{"compound": "monoclinic Mg5Al3", "space_group": "C2, monoclinic", "method": "DFT-LDA", "unit-cell edge length a [Å]": 5.981, "b-axis length [Å]": 8.617, "c [Å]": 6.645, "density ρ [g/cm^3]": 2.185, "average nearest-neighbor distance [Å]": 2.941, "β (conventional cell) [degrees]": 116.0}
{"compound": "orthorhombic Sc2InAlN4", "space_group": "Cmmm, orthorhombic", "system": "uniaxially strained by -1% along [100]", "method": "DFT (PBE)", "unit-cell edge length a [Å]": 6.265, "b-axis length [Å]": 9.029, "c [Å]": 3.145, "density ρ [g/cm^3]": 5.371, "average nearest-neighbor distance [Å]": 2.182, "shortest In nearest-neighbour distance [Å]": 2.336}
{"compound": "Ta4Nb4SiCN4", "space_group": "C222", "system": "-3% biaxial strain in the (001) plane", "method": "DFT (PBEsol)", "unit-cell edge length a [Å]": 6.118, "b-axis length [Å]": 8.588, "c [Å]": 6.576, "density ρ [g/cm^3]": 11.45, "average nearest-neighbor distance [Å]": 2.103, "shortest C nearest-neighbour distance [Å]": 2.096}
{"compound": "rhombohedral MgZnO2", "space_group": "R-3m, rhombohedral", "system": "(0001)-plane biaxial strain: +2.4%", "method": "DFT (PBEsol)", "unit-cell edge length a [Å]": 3.079, "c [Å]": 14.40, "density ρ [g/cm^3]": 5.126, "average nearest-neighbor distance [Å]": 2.137, "shortest Zn nearest-neighbour distance [Å]": 2.161, "maximum first-shell Zn–neighbour separation r_max [Å]": 2.161}
{"compound": "orthorhombic Ta3Al5", "space_group": "Pmmm, orthorhombic", "system": "(001)-plane biaxial strain: -1%", "method": "DFT (PBE)", "unit-cell edge length a [Å]": 3.838, "b-axis length [Å]": 4.036, "c [Å]": 8.384, "density ρ [g/cm^3]": 8.666, "average nearest-neighbor distance [Å]": 2.766, "shortest Al nearest-neighbour distance [Å]": 2.733}
{"compound": "ScFeGe", "space_group": "P-62m", "system": "+0.8% uniaxial strain along [0001]", "measured": "unstrained ScFeGe (hexagonal Fe2P-type, P-62m): a = 6.532 Å (2 K, neutron powder diffraction)", "method": "DFT (PBE)", "unit-cell edge length a [Å]": 6.466, "c [Å]": 3.997, "density ρ [g/cm^3]": 5.970, "average nearest-neighbor distance [Å]": 2.586, "shortest Fe nearest-neighbour distance [Å]": 2.477, "maximum first-shell Fe–neighbour separation r_max [Å]": 2.572}
{"compound": "rhombohedral GeSi4", "space_group": "R3m, rhombohedral", "method": "DFT (PBEsol)", "unit-cell edge length a [Å]": 3.873, "c [Å]": 47.40, "density ρ [g/cm^3]": 2.993, "average nearest-neighbor distance [Å]": 2.360, "shortest Ge nearest-neighbour distance [Å]": 2.381, "maximum first-shell Ge–neighbour separation r_max [Å]": 2.401}
{"compound": "orthorhombic Pt7Si4", "space_group": "Imm2, orthorhombic", "system": "(100)-plane biaxial strain: +0.5%", "method": "DFT (PBEsol)", "unit-cell edge length a [Å]": 3.697, "b-axis length [Å]": 12.05, "c [Å]": 7.161, "density ρ [g/cm^3]": 15.38, "average nearest-neighbor distance [Å]": 2.421, "shortest Pt nearest-neighbour distance [Å]": 2.356}
{"compound": "hexagonal Ta2AsP", "space_group": "P-6m2, hexagonal", "method": "DFT (PBEsol)", "unit-cell edge length a [Å]": 3.325, "c [Å]": 6.790, "density ρ [g/cm^3]": 11.95, "average nearest-neighbor distance [Å]": 2.540}
{"compound": "orthorhombic BaTiO3", "space_group": "Amm2, orthorhombic", "system": "(001)-plane biaxial strain: +3%", "measured": "BaTiO3 (Amm2): a = 3.99, b = 5.669, c = 5.682 Å (diffraction, on the paper's own axes); unstrained BaTiO3 (phase not stated): density = 6.011 g/cm³ (annealed commercial powder, X-ray diffraction)", "method": "DFT (PBEsol)", "unit-cell edge length a [Å]": 4.073, "b-axis length [Å]": 5.824, "c [Å]": 5.598, "density ρ [g/cm^3]": 5.832, "average nearest-neighbor distance [Å]": 2.069, "shortest Ba nearest-neighbour distance [Å]": 2.718}
{"compound": "monoclinic TaTiS2Se2", "space_group": "C2/m, monoclinic", "system": "(100)-plane biaxial strain: -0.75%", "method": "PBE+D3(BJ)", "unit-cell edge length a [Å]": 13.12, "b-axis length [Å]": 3.374, "c [Å]": 5.852, "density ρ [g/cm^3]": 6.417, "average nearest-neighbor distance [Å]": 2.470, "shortest Ta nearest-neighbour distance [Å]": 2.457}
{"compound": "TaNbP2", "space_group": "Imm2", "method": "DFT (PBEsol)", "unit-cell edge length a [Å]": 3.307, "b-axis length [Å]": 3.321, "c [Å]": 11.30, "density ρ [g/cm^3]": 8.990, "average nearest-neighbor distance [Å]": 2.514}